With r²SCAN, we obtain for hexagonal La<sub>2</sub>MgAl<sub>3</sub> in P6<sub>3</sub>/mmc an E<sub>form</sub> of -0.45 eV/atom.
Calculations on orthorhombic BiCd<sub>2</sub>VO<sub>6</sub> in Cmc2<sub>1</sub> with r²SCAN+rVV10 yield an E<sub>form</sub> of -1.85 eV/atom.
With PBE, we obtain for orthorhombic KCuZnTe<sub>2</sub> in Cccm an E<sub>form</sub> of -0.52 eV/atom.
Calculations on rhombohedral NaMgF<sub>3</sub> in R3c with r²SCAN+U yield an E<sub>form</sub> of -3.52 eV/atom. As measured, NaMgF3 (Pnma) has a formation enthalpy of -1702 kJ/mol (powder, 298 K, precipitation calorimetry).
Calculations on cubic Eu<sub>3</sub>AsI<sub>3</sub> in I4<sub>1</sub>32 with r²SCAN+rVV10 yield an E<sub>form</sub> of -1.78 eV/atom.
Calculations on Sm7Hg6Si2 in P2/m with r²SCAN yield an E<sub>form</sub> of -0.59 eV/atom.
Calculations on orthorhombic BaLuNbO<sub>5</sub> in Amm2 with HSE06 yield an E<sub>form</sub> of -3.06 eV/atom.
With r²SCAN, we obtain for orthorhombic BaSO<sub>4</sub> in Pnma an E<sub>form</sub> of -2.45 eV/atom. As measured, it has a formation enthalpy of -1465 kJ/mol (barite, 298 K).
With PBE, we obtain for tetragonal U<sub>2</sub>BiH<sub>2</sub> in I4/mmm an E<sub>form</sub> of -0.15 eV/atom.
Calculations on orthorhombic Ac<sub>2</sub>ZnNiO<sub>5</sub> in Ima2 with r²SCAN+U yield an E<sub>form</sub> of -2.71 eV/atom.
With r²SCAN, we obtain for hexagonal ScPtAl in P6<sub>3</sub>/mmc an E<sub>form</sub> of -1.16 eV/atom.
Calculations on trigonal MnBr<sub>2</sub> in P-31m with r²SCAN+U+rVV10 yield an E<sub>form</sub> of -1.21 eV/atom. As measured, MnBr2 (hexagonal, P-3m1) has a formation enthalpy of -384.9 kJ/mol (298 K).
Calculations on MnFeTe2 in Pna21 with r²SCAN+rVV10 yield an E<sub>form</sub> of -0.21 eV/atom.
Calculations on MgFeF6 in P42nm with r²SCAN+U yield an E<sub>form</sub> of -2.72 eV/atom.
Calculations on rhombohedral Bi<sub>2</sub>Sn<sub>3</sub>I<sub>6</sub> in R-3m with r²SCAN+rVV10 yield an E<sub>form</sub> of -0.41 eV/atom.
With r²SCANh, we obtain for rhombohedral MgSiN<sub>2</sub> in R-3m an E<sub>form</sub> of -1.10 eV/atom.
Calculations on tetragonal CaHfN<sub>2</sub> in P4/nmm with HSE06 yield an E<sub>form</sub> of -1.44 eV/atom.
With r²SCAN+rVV10, we obtain for TiVO4 in Cmc21 an E<sub>form</sub> of -2.99 eV/atom.
Calculations on delafossite-type CuTaN<sub>2</sub> with r²SCAN yield an E<sub>form</sub> of -0.70 eV/atom.
With r²SCAN, we obtain for rhombohedral NaLu<sub>2</sub>AuO<sub>4</sub> in R-3m an E<sub>form</sub> of -2.67 eV/atom.
Calculations on monoclinic NaRe<sub>2</sub>ON<sub>3</sub> in Pm with r²SCAN yield an E<sub>form</sub> of -0.65 eV/atom.
Calculations on orthorhombic KTcAgH<sub>9</sub> in Amm2 with r²SCAN yield an E<sub>form</sub> of -0.10 eV/atom.
With r²SCAN, we obtain for Y3BiO4Br4 in P4mm an E<sub>form</sub> of -2.73 eV/atom.
With HSEsol, we obtain for monoclinic CsAlTe<sub>2</sub> in C2/c an E<sub>form</sub> of -0.97 eV/atom.